Calculated properties

[PBE] FeNiSi₂ (P2₁), uniaxial strain ∥ [100]: +3%, transverse dimensions constant: mean nearest-neighbour (NN) spacing = 2.321 Å, minimum first-shell distance around Si = 2.304 Å, longest Si–X distance (X = first-shell neighbor) = 2.851 Å
[r2SCAN+rVV10] ZrSnSSe₃ (P3m1), under biaxial strain of -1.2% in the (0001) plane: computed E_gap = 0.7 eV
[rigid-ion Morse (force field)] rutile GeO₂: isotropic shear modulus μ (Hill approximation) = 164.2 GPa, polycrystalline Young's modulus (Hill) = 412.5 GPa, elastic stiffness coefficient c11 = 435.1 GPa, elastic stiffness coefficient c12 = 184.0 GPa, elastic stiffness coefficient c13 = 184.4 GPa, elastic stiffness coefficient c33 = 576.9 GPa; vs experimental value: shear modulus 150 GPa (tetragonal), Young's modulus 378 GPa (tetragonal, isotropic average), C11 337.2 GPa (single crystal, ultrasonics), C12 188.2 GPa (rutile structure, 298 K), C13 187.4 GPa (rutile structure, 298 K), C33 599.4 GPa (single crystal, ultrasonics)
[MACE-MPA-0 (machine-learned potential)] MnCoPdPt (Pmm2) (remark: not the ground state): compression modulus = 178 GPa